Computed values

| crystal | space group | case | theory | remark | result | measured |
|---|---|---|---|---|---|---|
| CN₂VW₂ | Cm, no. 8 | +3% biaxial strain in the (010) plane | DFT-PBEsol | - | longest distance from C to its first shell of neighbours 2.201 Å; strain normal to the (010) plane -1.405 % | - |
| AsGa₅Sb₄ | R3m, no. 160 | +1% biaxial strain in the (10-10) plane | DFT-PBE | - | theoretical band gap 0.00 eV | unstrained GaAs0.2Sb0.8 (alloy, F-43m): band gap = 0.68 eV (polycrystal, 300 K, optical) |
| PbSiGe2 | P3m1 | - | DFT-PBEsol | - | volume 25.9 Å³ per atom | - |
| zinc mercury sulfide Zn₅HgS₆ | P3m1, no. 156 | on the lattice of Cd5HgS6 | PBE0@PBE | - | theoretical band gap 2.09 eV | - |
| Ca₃SeSi | Imma, no. 74 | -3% biaxial strain in the (001) plane | DFT-r2SCAN | - | lattice constant a 7.197 Å; lattice constant b 11.06 Å; lattice constant c 7.504 Å; density 2.527 g/cm³; mean distance to the nearest neighbour 2.838 Å; shortest distance from Si to its first shell of neighbours 2.924 Å | - |
| gold gallium fluoride AuGaF₄ | Cmmm, no. 65 | - | PBE+D3(BJ) | - | volume 15.3 Å³ per atom | - |
| As₅O₉Rb₃ | P31m, no. 157 | - | DFT-PBEsol | - | lowest optical phonon at the zone centre (negative if imaginary) -37.95 cm⁻¹; mean electronic relative permittivity 3.125; long-wavelength refractive index (mean over directions) 1.768; birefringence (extraordinary less ordinary index) -0.202 | - |
| barium strontium zirconium oxide BaSrZr₂O₆ | Amm2, no. 38 | started as Amm2 | DFT-PBE | - | volume 14.9 Å³ per atom | - |
| MoSeTe | P6₃mc, no. 186 | +0.5% biaxial strain in the (0001) plane | PBE+D3(BJ) | - | lattice constant a 3.403 Å; lattice constant c 13.14 Å; density 7.623 g/cm³; mean distance to the nearest neighbour 2.600 Å; shortest distance from Te to its first shell of neighbours 2.714 Å; longest distance from Te to its first shell of neighbours 2.714 Å | - |
| hcp Ni | - | - | DFT-PBE | - | density of states within about 0.2 eV of the Fermi level 2.056 states/eV per atom; mean Fermi velocity 2.081 10⁵ m/s; spin polarisation near the Fermi level -83.33 %; largest spin moment on one atom 0.651 μB | Ni (Fm-3m): ordered moment = 0.6 μB (for Ni, reduced to saturation at 0 K) |
| Ru-Al compound RuAl₂ | I4/mmm, no. 139 | -0.5% uniaxial strain along [100] | DFT-PBE | without LO-TO splitting | top optical phonon 439 cm⁻¹ | - |
| AsNb₄P₃ | C2, no. 5 | +1.6% biaxial strain in the (001) plane | BLYP | - | volume 17.8 Å³ per atom | - |